DFT results

tetragonal AgRuCo (I4mm); r²SCAN; net magnetic moment μ 0.8 μB per atom
cubic Ni₃MgS₄ (P4̄3m); BEEF-vdW; DOS near EF (about ±0.2 eV) 0.911 states/eV per atom
In2Te5 (C2/m), +2.25% uniaxial strain along [010], other dimensions held; r²SCAN+D3(BJ); theoretical bandgap 0.9 eV
LiAgAl2 (P4/mmm), on the lattice of PdAgAl2; v2-sregTM; DOS near EF (about ±0.2 eV) 0.281 states/eV per atom; ⟨vF⟩ 9.058 10⁵ m/s
trigonal PtRh₂Cu₃ (P3m1); SevenNet-l3i5 (machine-learned potential) (remark: without LO-TO splitting); top zone-centre optical mode 266 cm-1
orthorhombic Zn₂Ba₃O₅ (Immm); HISS (remark: doubtful); harmonic average of the effective mass of holes over crystal directions 1.634 mₑ
MgCuAl (Cmcm); DFT-LDA (remark: doubtful: it includes the strain energy of another functional's geometry); formation energy per atom -0.2 eV per atom
monoclinic selenium (C2/m), at 4 GPa; HSE06+D3(BJ); cell volume per atom 22 Å³ per atom [observed: Se (P21/c) at ambient pressure: volume 29.25 Å³/atom (150 K, diffraction)]
rhombohedral ordered AlSb₀.₇₅As₀.₂₅ (R3̄m); HSEsol; theoretical bandgap 0.0 eV
Zr2AlN (R-3m), on the lattice of Ti2AlN; r²SCAN; (ρλ)_ab 14.05 10⁻¹⁶ Ω m²; (ρλ)_c 16.00 10⁻¹⁶ Ω m²
GeSi11C2 (R3m), -0.8% uniaxial strain along [0001]; OFR2; DOS near EF (about ±0.4 eV) 0.089 states/eV per atom
WMoSi2 (P-6m2); HSE; DOS near EF (about ±0.2 eV) 0.286 states/eV per atom; ⟨vF⟩ 5.224 10⁵ m/s